an optimally tuned hybrid with spin-orbit coupling predicts that orthorhombic Zn$_{3}$WN$_{4}$ [No. 31] has a calculated bandgap of 3.9 eV. In experiments on it, the band gap is 4.0 eV (powder, diffuse reflectance). r2SCAN+U gives monoclinic Cs$_{3}$VF$_{8}$ [No. 8] an average volume per atom of 20 Å³/atom. r2SCAN, from the optical spectrum predicts that NbWB [Cmcm] has a plasma frequency of the conduction electrons of 4.55 eV. r2SCAN+rVV10 predicts that monoclinic BiRuTe [No. 14] has a lowest optical phonon frequency of 66 1/cm and a highest phonon frequency at Γ with the non-analytical term correction of 265 1/cm. PBE0 predicts that monoclinic ZrSnF$_{6}$ [No. 13] has a magnetic moment per atom of 0.0 Bohr magnetons per atom. Boltzmann equation in r2SCAN+U predicts that CuZn2V2O8 [P-1] has an off-diagonal share of the phonon thermal conductivity at 300 K in an r2SCAN+U BTE calculation of 6.00 % and an average frequency-normalised phonon broadening at 300 K at the r2SCAN+U level of 2.4 %. r2SCAN+rVV10 gives trigonal Sc$_{3}$SbTe$_{2}$ [No. 164] a ρ$_{calc}$ of 5.62 g/cc, a decomposition energy (negative if stable) of 51 meV atom⁻¹, a cohesive energy of 4.67 eV atom⁻¹ and a DOS at the Fermi level of 0.60 per eV per atom. r2SCAN+rVV10 predicts that rhombohedral Bi$_{2}$Sb$_{2}$Te$_{3}$Se$_{3}$ [No. 160] has a static ε$_{r}$ of 81.